We ran HSE06, on the structure from r2SCAN on K<sub>4</sub>Hf<sub>5</sub>O<sub>12</sub> [P-3m1, No. 164] and found that its electronic permittivity in HSE06 is 3.49. When Zn<sub>2</sub>SnGeP<sub>4</sub> [I-4, No. 82] is calculated with r2SCANh (remark: without LO-TO splitting), the highest zone-center phonon is 382 cm-1. We ran r2SCAN+rVV10 on Ba<sub>3</sub>Zn<sub>2</sub>As<sub>4</sub> [C2/m, No. 12] and found that its bulk modulus is 47 GPa. When Cu<sub>2</sub>GaAlS<sub>4</sub> [I-4, No. 82] is calculated with an optimally tuned hybrid (PBE-based), the tuned share of exact exchange at short range is 25.5 % and the spread of the Wannier function that it's tuned on is 3.21 Å². We ran vdW-DF3-opt2 on Cs<sub>2</sub>N<sub>2</sub>Cl [C2/m, No. 12] and found that its formation energy is -1.03 eV/atom. We ran r2SCAN on K<sub>4</sub>BeP<sub>2</sub> [R-3m, No. 166] and found that its shear modulus is 9 GPa and its Young's modulus is 23 GPa. When NaGd<sub>2</sub>Se<sub>3</sub> [Immm, No. 71] is calculated with HSE06, the theoretical band gap is 0.00 eV. When CuCrTeO<sub>6</sub> [Pnn2, No. 34] (temperature: 300) is calculated with Boltzmann equation in r2SCAN+U, the mean width of the phonons, as a share of their frequency, at 300 K by the Boltzmann equation in r2SCAN+U is 0.95 % and the share of the lattice thermal conductivity that is tunnelling between modes at 300 K by the Boltzmann equation in r2SCAN+U is 1.76 %. When 1T-TiTe2 [P-3m1] is calculated with r2SCAN, the mean ε2 of the transitions between bands from 800 to 2500 nm is 22.0, the mean absorption of a small sphere in water from 700 to 1350 nm is 6.7 μm² per μm³ and the mean absorption of a small sphere in water from 400 to 700 nm is 14.6 μm² per μm³. When Y<sub>3</sub>AuAl<sub>3</sub> [C2/m, No. 12] is calculated with r2SCAN, the density is 5.51 g/cm³ and the cohesive energy is 4.44 eV/atom. When CaCdSi<sub>2</sub>P<sub>4</sub> [I-4, No. 82] is calculated with r2SCANh (remark: without LO-TO splitting), the highest zone-center phonon is 514 cm-1. When K<sub>2</sub>PbIn<sub>2</sub>O<sub>6</sub> [C2/m, No. 12] is calculated with HSE06, the theoretical least direct gap is 3.18 eV. When orthorhombic zinc tin nitride [Pna2<sub>1</sub>, No. 33] is calculated with r2SCAN+rVV10, the formation energy is -0.15 eV/atom. We ran r2SCAN0, of the electrons alone, at long wavelengths on Al4B6O15 [R3] and found that its birefringence is 0.055 and its refractive index is 1.576. We ran r2SCAN+U+rVV10 on CsTlMnCl<sub>4</sub> [P4/nmm, No. 129] and found that its magnetic moment is 0.00 μB/atom. We ran r2SCAN on spinel magnesium thiochromite and found that its magnetic moment is 0.86 μB/atom. When Hf<sub>2</sub>(CN<sub>2</sub>)N<sub>2</sub> [P-3m1, No. 164] is calculated with r2SCAN+rVV10, the volume is 12.2 Å³/atom. We ran r2SCAN on a Li<sub>3</sub>YMg<sub>4</sub>(110) slab [Im-3m, No. 229] and found that its surface energy is 0.54 J/m2. We ran PET-MAD, anharmonic (SCPH), at 300 K, on a structure that the potential relaxed and DFT didn't on BiCd<sub>4</sub>O(BO<sub>3</sub>)<sub>3</sub> [Cm, No. 8] (temperature: 300) and found that its volume at 300 K by SCPH in a learned potential is 12.37 Å³ per atom. Experiment gives it a volume of 12.21 Å³/atom (293 K, diffraction). When YZrN [P-6m2] is calculated with r2SCAN, the volume is 18.1 Å³/atom. When magnesium tetraboride [Pnma, No. 62] is calculated with r2SCAN, the shear modulus is 120 GPa and the Young's modulus is 289 GPa. We ran HSE06 on Mg4Te3S [Pmm2] and found that its theoretical band gap is 2.64 eV. We ran r2SCAN+rVV10 on La₃AgSnS₇ [P6₃] and found that its lattice thermal conductivity along a at 300 K by the Boltzmann equation in r2SCAN is 1.55 W/(m K), its lattice thermal conductivity along b at 300 K by the Boltzmann equation in r2SCAN is 1.55 W/(m K), its lattice thermal conductivity along c at 300 K by the Boltzmann equation in r2SCAN is 2.84 W/(m K), its free path beyond which half of the heat is carried at 300 K by the Boltzmann equation in r2SCAN is 36.0 nm, its mean lattice thermal conductivity with one isotope of each element at 300 K by the Boltzmann equation in r2SCAN is 2.00 W/(m K) and its share of the heat-carrying phonons' scattering that is by four-phonon collisions at 300 K by the Boltzmann equation in r2SCAN is 7.0 %. We ran r2SCAN+U on Na4NiSb2O8 [P21/c] and found that its formation energy is -1.62 eV/atom.